When the (10-10) surface of AgF in P63/mmc (13.2 Å film) is calculated with HSE06 (remark: doubtful), the EA is 5.14 eV.
We ran HSE06 on the (010) surface plane of HgAg₂GeS₃Se in Cm, No. 8 (7.9 Å film) and found that its EA is 4.28 eV.
We ran PBEsol on the (110) surface plane of Ag₃RbTe₂ in C2/m, No. 12 (13.0 Å film) and found that its EA is 3.33 eV.
When a neutral Ge vacancy defect (Vac_Ge) (site 1 of 2) in a sheet of SnGeSe₂ (32-atom cell) is calculated with HISS (remark: doubtful: the k-mesh, or the interpolation on it, may be too coarse), the EA is 4.70 eV.
We ran r²SCAN on the (010) surface plane of ZnCd₃S₃Te in Cm, No. 8 (10.3 Å film) and found that its EA is 3.92 eV.
When the (010) surface of YBiO4 in C2/c (16.6 Å film) is calculated with r²SCAN, the EA is 6.09 eV.
We ran PBEsol on a neutral S-on-W antisite defect (S_W) in a sheet of MoWS₃Se (36-atom cell) (remark: doubtful) and found that its EA is 4.96 eV.
We ran PBEsol on the (112̄0) surface plane of rubidium oxide (Rb₂O) in R3̄m, No. 166 (4.2 Å film) (remark: doubtful: the cells may differ in a second way, such as a distortion that only some of them made, so their differences needn't come from the stated change) and found that its EA is 1.37 eV.
When the (010) surface plane of SnGe₄Si in Cm, No. 8 (6.1 Å film, hydrogen-capped) is calculated with r²SCAN, the EA is 3.17 eV.
We ran TASK on a 2D slab of MoFeO₄Cl in P4/nmm, No. 129 (2 layers) (remark: not the ground state) and found that its EA is 6.59 eV.
When the (112̄0) surface plane of AgNiF₂ in R3̄m, No. 166 (5.8 Å film) is calculated with HSE06 (remark: doubtful), the EA is 3.46 eV.
We ran PBEsol on a film, in (110) orientation, of radium telluride (RaTe) (about 13 Å thick, with Sr for the outermost Ra) and found that its EA is 2.98 eV.
We ran HISS on a sheet of Hf2SeTe3 in Pm (2 layers) (remark: doubtful) and found that its EA is 4.76 eV.
When a sheet of GeSe in R-3m (2 layers) is calculated with r²SCAN+rVV10, the EA is 3.90 eV. As measured, GeSe (Pnma) has an electron affinity of 4.27 eV (ionisation energy less the band gap).
We ran HSE06 on the (100) surface plane of gallium diiodide (GaI₂) in C2, No. 5 (16.5 Å film) and found that its EA is 3.57 eV.
We ran HSE12 on the (010) surface plane of Zn₂HgCdTe₄ in Cm, No. 8 (8.8 Å film) and found that its EA is 3.40 eV.